## NbRuGa2 (I-4m2)
GGA-PBEsol results
atomic volume: 14.9 Å³/atom

## zircon-type YPO₄
PET-OMAD-S (machine-learned potential) results
remark: without LO-TO splitting
maximum zone-center phonon frequency (no LO-TO splitting): 1028 cm^-1
experiment: highest zone-centre phonon 1056 cm⁻¹ (295 K, micro-Raman)

## AlAs, biaxially strained by -0.8% in the (111) plane
PET-MAD-S 1.6 (machine-learned potential) results
directionally averaged lattice thermal conductivity κL at 300 K: 90.85 W/mK
lattice thermal conductivity perpendicular to the c axis at 300 K: 90.08 W/mK
lattice thermal conductivity κL along c at 300 K: 92.40 W/mK
isotopically pure lattice thermal conductivity κ_pure at 300 K, averaged over x, y and z: 90.85 W/mK
experiment: unstrained AlAs (F-43m): thermal conductivity 91 W/(m K); unstrained AlAs (sphalerite, F-43m): thermal conductivity 84 W/(m K) (300 K)

## Ga2SbP3 (I-4m2)
GGA-PBEsol results
atomic volume: 23.0 Å³/atom